Computed values

tetragonal Hf$_4$CoPd (space group P4/mcc, no. 124) | r²SCAN | calculated band-gap energy 0.00 eV
rhombohedral Fe4NiMgO8 (space group R3m) | HSE | calculated band-gap energy 2.72 eV [experiment: Fe4NiMgO8 (alloy, Fd-3m): band gap = 1.92 eV (nanostructure, UV-visible spectroscopy)]
monoclinic Cs$_4$CuAuAs$_2$ (space group C2/m, no. 12) | HSE | calculated band-gap energy 1.50 eV
monoclinic CsB$_3$O$_3$F$_2$(OH)$_2$ (space group P2$_1$/c, no. 14) | HSE | calculated band-gap energy 7.98 eV
triclinic C$_9$H$_6$N$_2$O$_2$S (space group P-1, no. 2) | r2SCAN+rVV10 | calculated band-gap energy 2.28 eV
orthorhombic RbAu$_2$P (space group Cmcm, no. 63) | HSE | calculated band-gap energy 1.61 eV
tetragonal TiCuSi$_2$ (space group P4/nmm, no. 129) | r²SCAN | calculated band-gap energy 0.00 eV
Ba2AmWO6 (space group C2/m) | HSE | calculated band-gap energy 0.92 eV
orthorhombic Tb$_3$FeB$_7$ (space group Cmcm, no. 63) | r²SCAN (remark: 4f levels left out) | calculated band-gap energy 0.00 eV
PtRhO4 (space group I41md) | HSE | calculated band-gap energy 0.00 eV
monoclinic V$_7$Se$_{12}$ (space group C2/m, no. 12) | r2SCAN+rVV10 | calculated band-gap energy 0.00 eV
triclinic C$_{20}$H$_{24}$CdCl$_2$N$_8$ (space group P-1, no. 2) | r2SCAN+rVV10 | calculated band-gap energy 2.94 eV